Formula; Space group; System; Theory; Remark; Result; expt.
monoclinic ZnCu2GeSeS3; Cm; -; r²SCAN; -; "crystallographic density Dx 4.74 g/cm3; E_hull (compound itself excluded from the hull) 11 meV per atom; E_coh per atom 3.58 eV per atom"; -
YWN2; P-1; -; r2SCANh; -; ΔHf -1.04 eV per atom; -
monoclinic CrCuAs2S6; P21/c; -; r2SCAN+rVV10; -; volume per atom 20.8 Å3/atom; -
tetragonal Ti2ZrGe; P42/n; (101) face; r2SCAN+rVV10; -; specific surface energy 2.07 J/m^2; -
hexagonal GaMn6ScGe5; P-6m2; -; r²SCAN; -; incompressibility 131 GPa; -
monoclinic AuK5Cl4; C2/m; -; HSE06; -; "calculated minimum vertical gap between the valence and conduction bands 3.97 eV; calculated electronic band gap Eg with SOC included 3.87 eV"; -
triclinic CuBiS; P1; (011) face; r²SCAN; -; specific surface energy 0.32 J/m^2; -
tetragonal Bi6AcSr; P4/mmm; -; r2SCAN+rVV10; -; ΔHf -0.57 eV per atom; -
tetragonal IrTi; P4/mmm; -; r²SCAN; -; "G 90 GPa; elastic modulus (E) 241 GPa"; -
monoclinic Ti11MgO20; Cm; -; r2SCAN+U; -; "G 67 GPa; elastic modulus (E) 177 GPa"; -
MgMoN2; P63/mmc; -; HSEsol; -; volume per atom 9.3 Å3/atom; volume = 9.68 Å³/atom (298 K, diffraction)
orthorhombic Y2CaO4; Pnma; -; HSE06; -; volume per atom 13.8 Å3/atom; -
rhombohedral LaB2C; R-3m; -; a learned potential, on slabs that it relaxed and DFT didn't; -; "average surface energy of the equilibrium crystal shape from slabs relaxed with a machine-learned potential rather than DFT 1.47 J/m^2; fractional contribution of the dominant facet family to the Wulff surface area, using MLFF-relaxed rather than DFT-relaxed slabs 42 %; equilibrium crystal shape (ECS) flatness (slabs relaxed by ML potential, not DFT) 1.05; elongation of the equilibrium crystal shape from slabs relaxed with a machine-learned potential rather than DFT 1; sphericity of the equilibrium crystal shape from slabs relaxed with a machine-learning potential rather than DFT 0.95"; -
ZnBeSi2N4; I-4; -; derived from a search for surface states (r2SCAN); may differ on a face or cut of like energy; semilocal Eg(surface)/Eg(bulk) 79 %; -
hexagonal Sn3CaO4; P-62c; -; r²SCAN; -; "crystallographic density Dx 5.55 g/cm3; E_hull (compound itself excluded from the hull) 154 meV per atom; E_coh per atom 4.66 eV per atom"; -
tetragonal GaZn2CuS4; I-4; (100) face; r²SCAN; -; specific surface energy 1.09 J/m^2; -
orthorhombic Na2Te2O7; Imma; -; r²SCAN; -; incompressibility 112 GPa; -
cubic ZnCo2Ge; Fm-3m; -; r2SCAN+rVV10; -; "maximum on-site magnetic moment 0.74 Bohr magnetons; spontaneous magnetization 0.00 T; abs(P(EF)) 0.00 %; min(E_non-FM) − EFM -32 meV per magnetic atom"; -
orthorhombic AlTmSi; Cmcm; -; r²SCAN; -; "G 72 GPa; elastic modulus (E) 175 GPa"; -
hcp Al; P63/mmc; (10-10) surface; r²SCAN; -; specific surface energy 0.86 J/m^2; Al (Fm-3m): mean surface energy = 0.98 J/m² (crystal-vapor)
bcc Ta; -; (211) face; r²SCAN; -; r2SCAN molecular adsorption energy of H2O -0.94 eV; -
antifluorite Be2C; -; -; G₀W₀@r2SCAN; -; quasi-particle gap from single-shot GW 2.21 eV; -
monoclinic Sn3GeO5; P21; -; r²SCAN; -; "crystallographic density Dx 5.69 g/cm3; E_hull (compound itself excluded from the hull) 90 meV per atom; E_coh per atom 4.56 eV per atom"; -
MgAl2SiN4; Pmn21; Ge on Al's site; the study of a defect in HSE06 (with r2SCAN's lattice and size correction); -; "HSE06 dopant donor ionization energy EC − ED 1.02 eV; EA − E_VBM of the defect (HSE06) 4.64 eV; HSE06 depth of the defect's deepest level from the nearer band edge 1.02 eV"; -